Calculated properties

compound	space group	method	remark	volume per atom [Å³/atom]	observed
hexagonal WSi<sub>2</sub>	P6<sub>2</sub>22, hexagonal	PBEsol	-	13.4	WSi2 (I4/mmm): volume = 13.48 Å³/atom (diffraction)
SrAu2O4	I41/a	PBE	-	14.6	volume = 13.88 Å³/atom (diffraction)
wurtzite CdS	P63mc	MACE-MPA-0 (machine-learned potential)	-	26.3	volume = 25.12 Å³/atom (diffraction)
BC8 Sn	-	r2SCAN	-	32.2	Sn (I41/amd): volume = 27.05 Å³/atom (diffraction)
Al<sub>2</sub>O<sub>3</sub>	R-3, rhombohedral	PBEsol	-	9.0	Al2O3 (R-3c): volume = 8.47 Å³/atom (diffraction)
orthorhombic ZnCl<sub>2</sub>	-	PBEsol	-	25.3	ZnCl2 (P21/c): volume = 25.33 Å³/atom (diffraction)
Sb<sub>2</sub>MnFeO<sub>6</sub>	R3, rhombohedral	PBEsol	not the ground state	11.9	-
PtNiGeSi	Pmn2<sub>1</sub>, orthorhombic	PET-OMat-S (machine-learned potential)	-	14.6	-
AlSb	-	MACE-MPA-0 (machine-learned potential)	-	29.9	volume = 28.86 Å³/atom (diffraction)
Hf<sub>3</sub>Zr<sub>3</sub>C<sub>5</sub>N	P31m, trigonal	PET-MAD-S 1.6 (machine-learned potential)	-	12.6	-
BiSb<sub>3</sub>S<sub>3</sub>Te<sub>3</sub>	Cm, monoclinic	PET-MAD-S 1.6+D3(BJ) (machine-learned potential)	-	29.1	-
Sr2ZrSnO6	P4/m	MACE-MPA-0+D3(BJ) (machine-learned potential)	-	13.8	-
SrBi<sub>2</sub>O<sub>6</sub>	P-31m, trigonal	MACE-MPA-0 (machine-learned potential)	-	16.8	volume = 15.77 Å³/atom (diffraction)
Mo2NiB2	Immm	LDA	-	9.9	volume = 10.23 Å³/atom (diffraction)
WSSe	Cm, monoclinic	PET-OMat-S+D3(BJ) (machine-learned potential)	-	18.8	-
Al4SnSiO10	Amm2	LDA	-	10.0	-
ordered Na<sub>2</sub>Mo<sub>0.5</sub>W<sub>0.5</sub>O<sub>4</sub>	F-43m, cubic	PBEsol	-	13.5	-
ZrNI	R-3m, rhombohedral	PBE+D3(BJ)	-	20.6	-
cubic Ag2O	Pn-3m	PBEsol	-	17.4	volume = 17.98 Å³/atom (diffraction)
Cd<sub>3</sub>CoS<sub>4</sub>	Amm2, orthorhombic	PBE	-	24.0	-
ordered NbAs<sub>0.75</sub>P<sub>0.25</sub>	C2, monoclinic	SevenNet-l3i5 (machine-learned potential)	-	17.5	-
FeB-type HfSi	Pnma, orthorhombic	PET-MAD-S 1.6 (machine-learned potential)	-	16.9	volume = 16.97 Å³/atom (diffraction)
CoCuAl<sub>2</sub>	Pmn2<sub>1</sub>, orthorhombic	PBEsol	-	12.3	-
MnNiTiO4	Imma	SevenNet-0 (machine-learned potential)	not the ground state	11.3	-